First-principles data

compound, symmetry, system, functional, average volume per atom [A^3/atom], observed
CaZnO2, R-3m, "R-3m site ordering, fraction of unlike pairs = 25%", DFT (PBEsol), 11, -
ordered Al0.5Ga0.5P, P3m1, under biaxial strain of -2% in the (0001) plane, DFT (PBE), 20, -
Cs2HgSe, Fm-3m, -, DFT (PBE), 42, -
Cd5Zn3SSe7, R3m, under biaxial strain of -3.6% in the (0001) plane, DFT (PBEsol), 24, -
PbSiAs2, R3m, -, PET-MAD-S 1.6+D3(BJ) (machine-learned potential), 29, -
NaCu3Cr2F12, Cmmm, -, PBE+U, 13, -
NaAsSe2, R-3m, -, DFT (r2SCAN), 23, "NaAsSe2 (Pc): volume = 25.47 Å³/atom (100 K, diffraction)"
HfO2, P42/nmc, -, DFT (PBEsol), 11, HfO2 (P21/c): volume = 11.53 Å³/atom (diffraction)
tetragonal rutile SnO2, -, under biaxial strain of -2% in the (110) plane, DFT (PBEsol), 12, unstrained SnO2 (P42/mnm): volume = 11.92 Å³/atom (diffraction)
LaYSc2O6, Cm, uniaxially strained by +1.5% along [100], DFT (LDA), 13, -
CuI, P3m1, under biaxial strain of -1% in the (0001) plane, r2SCAN+D3(BJ), 26, unstrained CuI (F-43m): volume = 27.74 Å³/atom (diffraction)
4H-SiC, -, -, DFT (r2SCAN), 10, SiC (R3m): volume = 10.35 Å³/atom (diffraction)
GdFeCoGe2, I-4m2, -, DFT (PBEsol), 16, -
BVO4, I-4, uniaxially strained by +1.6% along [110], DFT (PBEsol), 15, -
ordered Sn0.25Ge0.5Si0.25, Cm, "Cm site ordering, fraction of unlike pairs = 62%", GFN1-xTB (tight binding), 25, -
Zr5C3Si2, R-3m, at p = 12 GPa, PET-OMat-S (machine-learned potential), 15, -
SnSi3C2Ge2, P3m1, -, GFN1-xTB (tight binding), 17, -
PbRuO3, Pm-3m, -, DFT (PBEsol), 12, -
GaAl2N2P, P21, -, PET-OMAD-S (machine-learned potential), 13, -
Mo2Pt3Pd, Pmm2, +1% biaxial strain in the (001) plane, vdW-DF2, 17, -
ordered Sn0.1Si0.9, Cm, -, GFN1-xTB (tight binding), 23, -
Nb2VN3, P-3m1, at 1.5 GPa, DFT (PBEsol), 10, -
cubic BaTiO3, -, starting symmetry: Pmmm, DFT (LDA), 12, volume = 12.87 Å³/atom (diffraction)
ordered RuCl1.5Br1.5, Amm2, -, vdW-DF-C09, 22, -
HfSnO4, Cmmm, under biaxial strain of +2% in the (001) plane, DFT (PBE), 13, -
Mo3InTe3, P63/m, under biaxial strain of +3% in the (0001) plane, DFT (LDA), 25, -
RuCoNi2Si8, P2/m, under biaxial strain of -1.2% in the (001) plane, DFT (PBE), 14, -
TiTaTe4, P-3m1, -, PBE+D3(BJ), 25, -
GeSiN2O, Cc, -, DFT (PBE), 13, -
NbSe2Br2, C2/m, under biaxial strain of +2.4% in the (001) plane, PBE+D3(BJ), 26, "unstrained NbSe2Br2 (C2/m): volume = 25.58 Å³/atom (293 K, diffraction)"
BaSrTi2O6, Fm-3m, -1.5% biaxial strain in the (111) plane, rigid-ion Morse (force field), 12, -
Cs2BaPbCl6, P4/mmm, -, PBEsol+D3, 37, -